Compound, Symmetry, Case, Functional, Remark, Result, measured
Hf2ZrPtS8, C2/m, -, MACE-MPA-0 (machine-learned potential), -, ΔHf -1.2 eV atom⁻¹, -
tetragonal Ba₃BeN₂Se, P4/mmm, -, HSE06, -, theoretical band gap 0.8 eV, -
orthorhombic tin(II) telluride, Cmc2₁, -, SCAN, -, theoretical band gap 0.3 eV, SnTe (Fm-3m): band gap 0.2 eV
NaLaRuH6, F-43m, -, LAK, -, theoretical lowest direct band-gap energy E_dir 2.961 eV, -
tetragonal LiYTe₂, I4₁/amd, -, PBEsol, doubtful, static dielectric constant κ 22, -
rhombohedral HgCd₄SeTe₄, R3m, +1.5% equibiaxial strain in (0001), PBEsol, without LO-TO splitting, highest Γ-point phonon frequency 178 cm-1, -
tetragonal PtPd₂Cd, P4/mmm, -, PET-MAD-S 1.6 (machine-learned potential), -, VRH shear modulus G 39.05 GPa; E_VRH 108.1 GPa; C11 178.6 GPa; C12 139.6 GPa; C13 144.8 GPa; C33 186.2 GPa, -
CdZn3SiO6, R3m, -, PBEsol0+SOC, -, volume per atom 11 A^3/atom, -